YNi2B2C (I4/mmm): calculated and measured properties

C11: calculated: r2SCAN meta-GGA 301 GPa; r2SCANh 307 GPa; r2SCAN+D4 307 GPa; revPBE+D3 296 GPa; BLYP 252 GPa; HSE06 hybrid DFT 297 GPa; GGA-PBE 280 GPa; DFT-LDA 323 GPa; B3LYP 272 GPa; HSEsol 315 GPa; PBE+D3 295 GPa; GGA-PBEsol 302.7 GPa; PBE0 295 GPa; revTPSS 299 GPa | expt.: 279.4 GPa (77 K, ultrasonic phase method); 294 GPa (300 K, ultrasound)
Resistivity at 300 K: calculated: r2SCAN meta-GGA 34 μΩ cm; GGA-PBEsol 29.18 μΩ cm | expt.: 50 μΩ cm (polycrystal, 300 K, four-probe); 36 μΩ cm (single crystal, 300 K)
Debye temperature: calculated: r2SCAN meta-GGA 545 K; MS2 552 K; GGA-PBE 523 K; HSEsol 539 K; HSE06 hybrid DFT 528 K; B3LYP 511 K; PBE0 534 K; RPBE 514 K; GGA-PBEsol 536 K; revPBE 516 K; revPBE+D3 536 K; DFT-LDA 547 K; HSE06+D3 544 K; vdW-DF2 487 K | expt.: 533 K (single crystal, calorimetric, relaxation calorimetry)
Lattice constant a: calculated: vdW-DF2 3.618 Å; r2SCAN+D3 3.506 Å; rev-vdW-DF2 3.531 Å; PBE0 3.542 Å; GGA-PBE 3.545 Å; r2SCAN+rVV10 3.511 Å; HSE06 hybrid DFT 3.544 Å; r2SCAN meta-GGA 3.519 Å; r2SCAN0 3.537 Å; LAK 3.547 Å; DFT-LDA 3.474 Å; GGA-PBEsol 3.503 Å; rVV10 3.559 Å; BLYP 3.59 Å | expt.: 3.533 Å (298 K); 3.527 Å (100 K); 3.528 Å (polycrystal, X-ray diffraction)
C33: calculated: DFT-LDA 304 GPa; GGA-PBEsol 283.6 GPa; HSE06+D3 272 GPa; vdW-DF2 230 GPa; HSE06 hybrid DFT 254 GPa; PBE+D3 284 GPa; rVV10 264 GPa; r2SCAN0 260 GPa; r2SCAN meta-GGA 283 GPa; revPBE 260 GPa; PBE0 256 GPa; GGA-PBE 270 GPa; BLYP 243 GPa; LAK 277 GPa | expt.: 256.1 GPa (77 K, ultrasonic phase method); 261 GPa (300 K, ultrasound)
C66: calculated: r2SCAN+D4 143 GPa; LAK 145 GPa; revPBE+D3 146 GPa; vdW-DF-cx 136 GPa; r2SCAN+D3 144 GPa; r2SCAN meta-GGA 138 GPa; BLYP 107 GPa; DFT-LDA 147 GPa; HSEsol 132 GPa; GGA-PBEsol 139 GPa; GGA-PBE 127 GPa; PBE0 132 GPa; BEEF-vdW 124 GPa; rVV10 124 GPa | expt.: 143 GPa (single crystal, 300 K, ultrasonic time of flight)
C12: calculated: r2SCAN meta-GGA 146 GPa; GGA-PBEsol 149.1 GPa; DFT-LDA 164 GPa; HSE06 hybrid DFT 135 GPa; vdW-DF3-opt2 144 GPa; RPBE 126 GPa; B3LYP 128 GPa; rVV10 132 GPa; revTPSS 151 GPa; PBE0 150 GPa; vdW-DF2 115 GPa; GGA-PBE 136 GPa; r2SCAN0 153 GPa; BEEF-vdW 133 GPa | expt.: 145 GPa (300 K, time of flight); 143.9 GPa (77 K, ultrasonic phase method)
Superconducting temperature: calculated: r2SCAN, by McMillan's formula 9.7 K; r2SCAN, by Allen and Dynes formula 10 K; r2SCAN meta-GGA 8.6 K | expt.: 15.6 K (point-contact Andreev reflection); 15.5 K (body-centred tetragonal); 15.764 K; 16 K
Lattice constant c: calculated: vdW-DF-cx 10.36 Å; r2SCAN meta-GGA 10.4 Å; HSE06 hybrid DFT 10.16 Å; vdW-DF2 10.57 Å; r2SCANh 10.26 Å; LAK 10.57 Å; r2SCAN+D4 10.37 Å; MS2 10.46 Å; GGA-PBEsol 10.31 Å; PBE0 10.16 Å; BLYP 10.52 Å; GGA-PBE 10.41 Å; r2SCAN0 10.11 Å; DFT-LDA 10.21 Å | expt.: 10.553 Å (100 K); 10.53 Å (body-centred tetragonal, single crystal)
C13: calculated: r2SCAN meta-GGA 144 GPa; vdW-DF3-opt2 146 GPa; BEEF-vdW 136 GPa; GGA-PBE 138 GPa; GGA-PBEsol 151 GPa; HSE06 hybrid DFT 156 GPa; DFT-LDA 163 GPa; revPBE 130 GPa; PET-OMAD-S (machine-learned potential) 132.3 GPa; BLYP 122 GPa; r2SCAN+D3 148 GPa; revPBE+D3 146 GPa; PBE0 154 GPa; r2SCAN+rVV10 147 GPa | expt.: 125 GPa (single crystal, 300 K, resonant ultrasound spectroscopy)